Simulation summary

LaFeO3 (space group #167), 90° spin spiral by WC (remark: doubtful) -> largest on-site spin moment 3.018 μB; vs expt.: LaFeO3 (Pnma): ordered moment 4.6 μB (for Fe)
BaSrCrNbO6 (space group #216), FM spin arrangement by mBJ -> largest on-site spin moment 2.685 μB
ScBi2FeO6 (space group #148), cell parameters taken from TiBi2FeO6 by LDA+U -> largest on-site spin moment 4.150 μB
Na2IrF6 (space group P-31m), at 15 GPa by PBEsol+SOC -> largest on-site spin moment 0.226 μB, maximum on-site orbital magnetic moment (absolute value) 0.316 μB
Mn2SiGe (space group #4) by HSE06 -> largest on-site spin moment 2.777 μB
CaReF6 (space group #148), under uniaxial strain of -0.8% in the [0001] direction by PBEsol -> largest on-site spin moment 2.348 μB, optical transition energy (median) 10.73 eV
C4H8CuN2O4 (space group #14) by MN15 -> largest on-site spin moment 0.680 μB
KVSe2O8 (space group C2/m), on the lattice of KVS2O8 by sX-LDA -> largest on-site spin moment 1.919 μB
FeGa (space group #221) by GAM -> largest on-site spin moment 2.382 μB
Mn3AlTe6 (space group #6), under 3 GPa by HSE06 (remark: doubtful: the run may have ended in a false, metastable or unconverged electronic or spin state) -> largest on-site spin moment 4.091 μB
MnGa2Se4 (space group #82), under uniaxial strain of +1% in the [001] direction by PBEsol -> largest on-site spin moment 4.060 μB, optical transition energy (median) 4.371 eV, E_strain 0.228 meV/atom, σ_uniaxial (tensile > 0) 0.342 GPa; vs expt.: unstrained MnGa2Se4 (I-4): ordered moment 4.8 μB (for Mn, neutron powder diffraction at 4.2 and 3 K)
MnAs2O6 (space group #162), 120° spin spiral by PBEsol -> largest on-site spin moment 4.477 μB, energy relative to the ferromagnetically initialized state -15.25 meV per Mn atom
Fe6Ga2N (space group #123), (001) plane strained biaxially by +2.4% by HSE06 -> largest on-site spin moment 2.857 μB
BaCaRuInO6 (space group #216) by HSE06 (remark: not the ground state) -> largest on-site spin moment 1.829 μB
Rb3CrTe4 (space group #217), (001) plane strained biaxially by -1% by HSE06 -> largest on-site spin moment 2.930 μB
VTe (space group #63), (001) plane strained biaxially by +2% by LDA -> largest on-site spin moment 1.775 μB